Compound  Space group  System  Functional  Remark  Result  expt.
trigonal Al1 As1 In1 Sb1 (11-20)  P3m1, trigonal  8.6 Å film  HLE16  -  electron affinity 4.5 eV  -
trirutile-type MgTa2O6  -  Ge dopant on an O site (Ge_{O}) (site 1 of 2), 1 in 24  HSE06  -  lattice constant a 4.776 Å; lattice constant c 9.362 Å; mean distance from the doped site to its 3 nearest neighbours 2.587 Å; change in volume per atom 4.211 %  -
orthorhombic Cd2 Hg1 Te3 (0 1 0)  Cmc21, orthorhombic  11.9 Å film  HSE12s  -  theoretical smallest direct gap 1.691 eV  -
rhombohedral In4 La1 Sc1 Y2  R-3m, rhombohedral  -  r2SCAN  -  lattice constant a 5.313 Å; lattice constant c 26.23 Å  -
Mo2C  Pbcn  -  PBEsol  -  formation energy -0.2 eV per atom  formation enthalpy = -52.3 kJ/mol (orthorhombic, 298 K)
Si2C  I-4m2  (100) surface, 9.7 Å film  r2SCAN  doubtful: the k-mesh, or the interpolation on it, may be too coarse  work function 4.6 eV  -
monoclinic Se3 Zr1  P21/m, monoclinic  Mo dopant on a Zr site (Mo_{Zr}), 1 in 12  r²SCAN+rVV10  -  lattice constant a 5.369 Å; lattice constant b 3.741 Å; lattice constant c 9.473 Å; mean distance from the doped site to its 8 nearest neighbours 2.668 Å; change in volume per atom -2.003 %  -
rhombohedral N1 Sc2 Sn1 (11-20)  R-3m, rhombohedral  8.2 Å film  PBEsol  -  density of states within about 0.2 eV of the Fermi level 0.564 states/eV per atom  -
tetragonal Al3 Cu1 Ni3 Pt1  P4mm, tetragonal  Fe dopant on a Pt site (Fe_{Pt}), 1 in 4  rev-vdW-DF2  -  density of states within about 0.4 eV of the Fermi level 0.491 states/eV per atom; spin polarisation near the Fermi level -14.81 %; net spin moment of the cell 2.207 μB; largest spin moment on one atom 2.223 μB  -
orthorhombic Al1 Bi1 O4  Cmmm, orthorhombic  -  HISS  -  theoretical gap between filled and empty levels 2.373 eV  -
tetragonal Bi2 Pd1 Y1 (1 0 0)  P4/nmm, tetragonal  9.2 Å film  r2SCAN  -  density of states within about 0.2 eV of the Fermi level 0.482 states/eV per atom  -
cubic Ga6 La2 Ni1 (1 1 0)  Fm-3m, cubic  9.4 Å film  SOGGA  -  density of states within about 0.2 eV of the Fermi level 0.469 states/eV per atom  -
TlF3  Pnma  (100) surface, 8.8 Å film  HSEsol  -  electron affinity 7.0 eV  -
tetragonal Ce1 K1 Se4 (1 0 0)  P4/nbm, tetragonal  12.5 Å film  r2SCAN  -  theoretical band gap 0.4 eV  bulk Ce1 K1 Se4 (P4/nbm): optical gap = 1.54 eV (at an unstated temperature, by UV-vis reflectance)
Hf3C2Sn  P63/mmc  Al substituting for Sn, 1 in 6  HSE06  -  density of states within about 0.4 eV of the Fermi level 0.207 states/eV per atom  -
6H-SiC  P63mc, hexagonal  Ge dopant on a C site (Ge_{C}) (site 1 of 3), 16.7% Ge  r2SCAN  -  lattice constant a 3.104 Å; lattice constant c 16.52 Å; mean distance from the doped site to its 4 nearest neighbours 2.395 Å; change in volume per atom 11.19 %  -
monoclinic Al1 Ga1 In2 Se6 (0 1 0)  C2/c, monoclinic  8.2 Å film  GW (G₀W₀@r²SCAN)  -  theoretical smallest direct gap 2.135 eV  -
tetragonal Co2 Sn1 U2 (1 0 0)  P4/mbm, tetragonal  7.2 Å film  PBEsol  -  density of states within about 0.2 eV of the Fermi level 1.899 states/eV per atom; spin polarisation near the Fermi level 47.05 %; largest spin moment on one atom 2.273 μB  -
hexagonal Nb2 Se3 Te1  P-6m2, hexagonal  neutral vacant Te site (Va_{Te}), 36-atom cell  HSE06+D3(BJ)  -  density of states within about 0.4 eV of the Fermi level 0.585 states/eV per atom  -
Ta2RuNi5  Cmmm  -  PBEsol  -  density of states within about 0.4 eV of the Fermi level 0.537 states/eV per atom; shear modulus (Hill average) 122.4 GPa; Young's modulus (Hill average) 316.3 GPa; highest zone-centre vibration of the computed cell 278.3 cm⁻¹; Poisson's ratio (Hill average) 0.292; longitudinal speed of sound in a polycrystal 5.722 km/s  -
CaGe2O5  Pbam  Cd substituting for Ca, 1 in 4  HSE06  -  lattice constant a 7.351 Å; lattice constant b 8.244 Å; lattice constant c 5.717 Å; mean distance from the doped site to its 8 nearest neighbours 2.429 Å; change in volume per atom -0.262 %  -
monoclinic Ge1 S2 Se4 Sn2  C2/m, monoclinic  Bi dopant on a Sn site (Bi_{Sn}), 1 in 6  PET-OMat-S+D3(BJ) (machine-learned potential)  -  substitution energy 1.1 eV  -
orthorhombic Ag2 Br1 Cl1 (1 0 0)  Fmm2, orthorhombic  16.8 Å film  PBEsol  -  electron affinity 4.7 eV  -
monoclinic Al4 In1 N8 Sc3  Cm, monoclinic  Sn dopant on an Al site (Sn_{Al}) (site 4 of 4), 1 in 8  r2SCAN  -  substitution energy 4.3 eV  -